Computed values

Task: estimate the DFT (r2SCAN) result for tetragonal Li2PbGeS4 in I-42m, No. 121.
Answer: enthalpy of formation -0.95 eV per atom

Q: What does G0W0@r2SCAN give for tetragonal Cd7Te6I2 in P-4m2, No. 115 (start: r²SCAN)?
A: The G0W0-corrected r2SCAN minimum direct band gap is 2.09 eV and the smallest vertical gap minus band gap by single-shot GW on r2SCAN orbitals is 0.00 eV.

Q: What does r2SCAN+rVV10 with independent particles and HSE06's gap, where absorption reaches 1 per μm give for orthorhombic Rb2SnAs2 in Ibam, No. 72 (remark: by direct transitions alone, 0.38 eV above the indirect gap)?
A: The E(α = 1 μm⁻¹) is 1.96 eV.

Q: What does hybrid DFT (HSE06) give for monoclinic KGeI3 in Cc, No. 9?
A: The computed bandgap is 2.53 eV.

Q: What does DFT (r2SCAN) give for tetragonal Na2Tl in I4/mmm, No. 139?
A: The volumetric mass density is 4.82 g/cm^3, the signed distance to the hull of all other phases (positive above) is 37 meV per atom, the E_coh is 1.52 eV per atom and the electronic density of states at the Fermi level N(E_F) is 0.49 per eV per atom.

Q: What does the Bethe-Salpeter equation (on r2SCAN's bands, from G0W0's gap) give for monoclinic Ba2TiOF6 in Cc, No. 9 (gap: G0W0)?
A: The computed optical gap (first bright exciton, based on the G₀W₀ band gap) is 5.28 eV.

Task: estimate the DFT (PBE) result for trigonal MnNiAs2 in P-3m1, No. 164.
Answer: net spin moment 0.00 μB/atom

Task: estimate the DFT (r2SCAN) result for hexagonal InGaO3 in P6_3/mmc, No. 194.
Answer: enthalpy of formation -1.97 eV per atom

Task: estimate the isotropic Eliashberg theory in PBEsol result for NbTcSb in F-43m.
Answer: isotropic Eliashberg T_c 13.4 K

Q: What does r2SCAN+rVV10 give for alpha-LaB3O6?
A: The enthalpy of formation is -3.02 eV per atom.

Q: What does DFT (r2SCAN) give for trigonal Ti3N2H in P-3m1, No. 164?
A: The r2SCAN plasma frequency is 3.54 eV, the electrical resistivity of a square nanowire 8 nm wide at 300 K (r2SCAN) is 63.7 μΩ·cm, the electrical resistivity due to phonon scattering at 77 K, calculated with Ziman's formula and the r2SCAN functional is 4.99 μΩ·cm, the phonon-limited (1/ρ)(dρ/dT) at T = 300 K from r2SCAN is 0.451 % per K, the electron transport lifetime τ_tr at 300 K (Drude model, r2SCAN) is 5.4 fs and the ρ_max/ρ_min over crystal directions is 1.60.

Q: What does Boltzmann equation in PET-MAD, on a structure that the potential relaxed and DFT didn't give for LiRhO2 in Fd-3m (temperature: 300)?
A: The mean frequency-normalised phonon linewidth at 300 K from MLIP-based Boltzmann transport is 10.4 %.

Q: What does DFT (PBEsol) give for tetragonal MgCuGe in P4/nmm, No. 129?
A: The bulk resistivity at room temperature is 8.5 μΩ·cm.

Q: What does DFT (r2SCAN) give for monoclinic Ba2Bi2O5 in P2_1/c, No. 14?
A: The average volume per atom is 18.9 Å^3/atom.

Task: estimate the phonons alone in PBEsol, at 300 K result for trigonal La2PI2 in P-3m1, No. 164.
Answer: electron MFP at 300 K 8.6 nm

Q: What does r2SCAN with independent particles and HSE06's gap give for hexagonal Rb4ZnO3 in P6_3/mmc, No. 194 (gap: HSE06, wavelength: 589, thickness: 500)?
A: The polarization anisotropy of the absorption onset is 0.55 eV, the α at λ = 589 nm is 4.18 per μm, the theoretical maximum solar cell efficiency for a film 500 nm thick is 27.7 % and the independent-particle electronic dielectric constant is 2.89.

Q: What does DFT (r2SCAN) give for tetragonal KCo2As2 in I4/mmm, No. 139?
A: The bulk resistivity at room temperature is 23.1 μΩ·cm.

Q: What does r2SCAN+rVV10, at 0 K, by one route give for monoclinic KHTeO3 in P2_1, No. 4?
A: The spontaneous polarization is 46.5 μC/cm2.

Q: What does DFT (r2SCAN) give for ThPb in Fm-3m?
A: The enthalpy of formation is -0.48 eV per atom.

Q: What does r2SCAN+rVV10 give for La4In4TeI in P-6m2?
A: The enthalpy of formation is -1.05 eV per atom.

Task: estimate the DFT (r2SCAN) result for Li2AuBi in Fm-3m.
Answer: average volume per atom 18.1 Å^3/atom
Experimentally, Li2AuBi (F-43m) has a volume of 18.38 Å³/atom (diffraction).

Task: estimate the DFT (r2SCAN) result for AgP2 in P21/c.
Answer: CBM effective mass 0.52 m_0

Q: What does DFT (r2SCAN) give for hexagonal Sc2ReC2N in P6_3/mmc, No. 194?
A: The average volume per atom is 10.9 Å^3/atom.

Task: estimate the a calculation of effective masses (r2SCAN on HSE06's structure, without spin-orbit coupling) result for rhombohedral K3Ag3As2 in R-3m, No. 166.
Answer: lowest hole effective mass in any crystal direction 0.87 m_0, largest principal effective mass of holes 1.87 m_0, energy separation to the next band at the valence band maximum 0.00 eV, closest approach in energy of the next band to the lowest conduction band in the vicinity of the CBM 0.71 eV, minimum VB1–VB2 splitting over states near the VBM 0.00 eV and larger of mean m_e* and mean m_h* at the r²SCAN level 1.06 m_0

Task: estimate the DFT (r2SCAN) result for BaCa7Br8F8 in Cmm2.
Answer: high-frequency dielectric constant ε_∞ (r2SCAN) 3.14

Task: estimate the r2SCAN+rVV10 with independent particles and HSE06's gap, at long wavelengths result for trigonal Tl2TiF6 in P-3m1, No. 164 (gap: HSE06, wavelength: 225, thickness: 500).
Answer: long-wavelength refractive index (IPA) 1.82 and independent-particle birefringence Δn in the long-wavelength limit 0.032

Q: What does hybrid DFT (HSE06) give for CuGaGe2P4 in Pmm2?
A: The net spin moment is 0.00 μB/atom.

Q: What does DFT (r2SCAN) give for Mg2Rh3Si in R-3m?
A: The net spin moment is 0.00 μB/atom.

Task: estimate the DFT (r2SCAN) result for tetragonal AcAsO4 in I4_1/a, No. 88.
Answer: electron effective mass for density of states calculations 0.40 m_0, smallest principal value of the conduction-band effective mass tensor 0.38 m_0, maximum directional electron effective mass 0.42 m_0, interband spacing to the next-higher band at the electron band edge 1.89 eV, hole density-of-states effective mass 12.34 m_0 and lowest hole effective mass in any crystal direction 5.25 m_0

Q: What does hybrid DFT (HSE06) give for BaPb2HfO6 in R3?
A: The computed direct band gap is 3.63 eV, the volumetric mass density is 9.22 g/cm^3 and the signed distance to the hull of all other phases (positive above) is 51 meV per atom.

Q: What does hybrid DFT (HSE06) give for rhombohedral SrMgSn2O6 in R3, No. 146?
A: The enthalpy of formation is -2.18 eV per atom.

Task: estimate the r2SCAN+rVV10 result for hexagonal Rb2Zn2AsP in P-6m2, No. 187.
Answer: enthalpy of formation -0.55 eV per atom